| compound | symmetry | system | experimental value | theory | remark | electron work function [eV] |
|---|---|---|---|---|---|---|
| Co2FeAl (110) surface | Fm-3m, no. 225 | 8.0 Å film | - | DFT (PBEsol) | - | 4.9 |
| HfZrTiN3 (010) surface | Imm2, no. 44 | 4.4 Å film | - | DFT (PBE) | - | 1.9 |
| HfTaC2 (110) surface | P4/mmm, no. 123 | 9.0 Å film | - | DFT (PBEsol) | - | 3.6 |
| NiO (nickel oxide) | Fm-3m, no. 225 | (110) surface, 7.2 Å film | NiO (Fm-3m): work function = 6.3 eV (photoemission spectroscopy) | DFT-LDA | doubtful | 5.2 |
| CuSn4 | Ccce | (110) surface, 5.6 Å film | - | DFT-LDA | - | 4.5 |
| B1 cadmium oxide (001) surface | - | 4.7 Å film | - | DFT-LDA | doubtful | 5.3 |
| LaB6 (lanthanum hexaboride) | Pm-3m, no. 221 | (111) surface, 9.5 Å film | work function = 2.8 eV (single crystal, (111) face, 300 K, field-emission retarding potential) | DFT (PBEsol) | - | 4.2 |
| Nb2W3 (110) surface | C2/m, no. 12 | 12.8 Å film | - | DFT (PBEsol) | - | 4.4 |
| Hf2Si (dihafnium silicide) | - | (101) slab, about 10 Å thick | - | DFT-LDA | - | 3.7 |
| BaSi (barium monosilicide) | Cmcm, no. 63 | (001) surface, 22.5 Å film | - | DFT (PBE) | - | 2.4 |
| Na | P63/mmc | (0001) surface, 12.4 Å film | Na (Im-3m): work function = 2.75 eV | RPBE | - | 2.9 |
| PbHgTe2 | P3m1 | sheet, 2 layers | - | DFT-LDA | - | 5.4 |
| FeCl2 | R-3m | sheet, 3 layers | - | DFT-LDA | - | 5.6 |
| LuNi2B2C (lutetium nickel borocarbide) | I4/mmm, no. 139 | (100) surface, 3.5 Å film | - | DFT (PBEsol) | - | 4.3 |
| YMnAl | - | (100) slab, about 10 Å thick (on the ordered crystal's own axes), with As for the outermost Al | - | DFT (PBEsol) | doubtful | 3.4 |
| ScInN2 | - | (110) slab, about 9 Å thick ({100} on the underlying cubic axes), with Y for the outermost Sc | - | DFT (PBE) | - | 3.3 |
| RuNiSi4 (101) surface | P4/mmm, no. 123 | 12.8 Å film | - | DFT (PBE) | - | 5.0 |
| Ag2Cu2Al (11-20) surface | R3m, no. 160 | 8.4 Å film | - | DFT (PBEsol) | - | 4.4 |
| NbP (niobium phosphide) | I41md, no. 109 | (110) surface, 8.3 Å film | - | DFT (PBEsol) | - | 4.0 |
| MoGe2 | Pnma | (010) surface, 3.5 Å film | - | DFT (PBE) | - | 4.4 |
| Ti2CN (110) surface | P4/mmm, no. 123 | 8.5 Å film | - | DFT (PBEsol) | - | 3.7 |
| AuCu3-type ScPd3 (111) surface | - | 4.6 Å film | - | DFT (PBEsol) | - | 4.6 |
| δ-Al3Ni2 (10-10) surface | - | 3.5 Å film | - | DFT (PBE) | - | 4.4 |
| Mn2NiAg | P4/mmm | (110) surface, 4.1 Å film | - | DFT (PBE) | - | 4.2 |